Calculations on VCr3 (Fm-3m) with PBEsol yield a calculated band gap of 0.00 eV.

With B3LYP, we obtain for zinc-blende SiGe (F-43m) (biaxially strained by -0.8% in the (001) plane) a calculated band gap of 1.71 eV. Experiment gives Si0.5Ge0.5 (alloy, amorphous) an optical gap of 1.45 eV (film, hydrogenated a-Si,Ge:H, about 50 at.% Ge, glow discharge, Tauc plot).

Calculations on body-centered cubic elemental rubidium (+1.6% equibiaxial strain in (001), other strain components zero) with PBEsol yield a calculated band gap of 0.00 eV. Measurements on unstrained Rb (Im-3m) find a band gap of 0 eV (a metal, no gap).

With PBEsol, we obtain for GaAl3N4 (P-4m2) (+2% uniaxial strain along [001]) a calculated band gap of 3.05 eV. As measured, Al0.75Ga0.25N (alloy, wurtzite, P63mc) has a band gap of 5.25 eV (film, 300 K, deep-UV photoluminescence).